Calculated properties

[revTPSS] CsAuBr3 perovskite (space group I4/mmm), (100) facet, film 4.0 angstroms in thickness: calculated smallest direct gap = 0.535 eV; vs measured: bulk CsAuBr3 (I4/mmm): band gap 1.6 eV (optical measurement)
[AM05] ordered TaAs0.5P0.5 (space group P-6m2), (11-20) facet, film 8.3 angstroms in thickness (remark: doubtful: it includes the strain energy of another functional's geometry): surface energy = 2.58 J/m2
[HSE06@PBE] ordered CdSe0.5Te0.5 (space group P3m1), (11-20) facet, film 6.7 angstroms in thickness: ionization energy = 6.06 eV
[PBE+D3(BJ)] SiSeS (space group Ima2): density = 3.034 g/cm³, mean distance to the nearest neighbour = 2.198 Å, lattice constant a = 5.672 Å, lattice constant b = 5.574 Å, lattice constant c = 9.632 Å, mean distance from Se to its 2 nearest neighbours = 2.289 Å; vs measured: SiSeS (phase not stated): density 2.63 g/cm³ (orthorhombic, shock-synthesised)